First-principles data

Crystal & Space group & Case & Method & Remark & Bulk modulus [GPa] & experiment \\
\hline
BiCl$_4$Li & C2/m & - & optB88-vdW & - & 24 & - \\
galena (PbS) & Fm$\bar{3}$m & - & PBEsol & - & 60 & bulk modulus = 62 GPa (cubic, polycrystal, 293 K) \\
TiNbC2 & P4/mmm & - & PET-MAD-S 1.6 (machine-learned potential) & - & 246 & - \\
Mg$_6$SSe$_4$Te & P3m1 & - & MACE-MPA-0 (machine-learned potential) & - & 46 & - \\
Hf$_2$N$_3$V$_2$ & R3m & - & MACE-MPA-0 (machine-learned potential) & - & 230 & - \\
wurtzite CdTe & - & - & revPBE+D3(BJ) & - & 45 & CdTe (F-43m): bulk modulus = 42.4 GPa \\
As$_4$OY$_4$Zn & P$\bar{4}$3m & - & SevenNet-0 (machine-learned potential) & - & 60 & - \\
AsMn$_3$Ni$_3$P$_2$ & P$\bar{6}$ & - & SevenNet-l3i5 (machine-learned potential) & not the ground state & 163 & - \\
CoVO4 & Cmmm & - & MACE-MPA-0 (machine-learned potential) & - & 110 & - \\
CV & Fm$\bar{3}$m & in the unit cell of TaC & PBEsol & - & 110 & - \\
rocksalt NY & - & - & r2SCAN & - & 170 & - \\
ScCa2TaO6 & Pmm2 & - & MACE-MPA-0 (machine-learned potential) & - & 103 & - \\
WZ AlAs & - & in the unit cell of GaAs & PET-OMat-S (machine-learned potential) & - & 65 & unstrained AlAs (zincblende, F-43m): bulk modulus = 77 GPa \\
CTa & P$\bar{6}$m2 & in the unit cell of MoC & PBE & - & 428 & unstrained CTa (Fm-3m): bulk modulus = 330 GPa (298 K, isothermal) \\
Cd2AsI & R3m & - & PBEsol & - & 27 & - \\
semi-Heusler CuMnSb & - & - & r2SCAN & not the ground state & 81 & bulk modulus = 58.2 GPa (powder, synchrotron XRD in a diamond anvil cell) \\
ordered Sn$_{0.125}$Ge$_{0.875}$ & P$\bar{4}$3m & - & GFN1-xTB (tight binding) & - & 70 & - \\
rock-salt HgTe & Fm-3m & started as rocksalt & PET-OMat-S (machine-learned potential) & - & 52 & HgTe (zincblende, F-43m): bulk modulus = 43 GPa \\
Li2CdPb & Fm-3m & - & LDA & - & 46 & - \\
face-centered cubic Pd & - & - & PBE & - & 168 & bulk modulus = 180.8 GPa (298 K, isothermal) \\
C$_3$Ga$_3$Sc & P$\bar{6}$m2 & - & PBEsol & - & 121 & - \\
Hf$_2$N$_5$NbTi$_2$ & Cm & - & MACE-MPA-0 (machine-learned potential) & - & 261 & - \\
Be$_4$HgSSe$_4$ & Imm2 & - & PET-MAD-S 1.6 (machine-learned potential) & - & 73 & - \\
WMoO4 & P-6m2 & - & PET-MAD-S 1.6+D3(BJ) (machine-learned potential) & - & 91 & - \\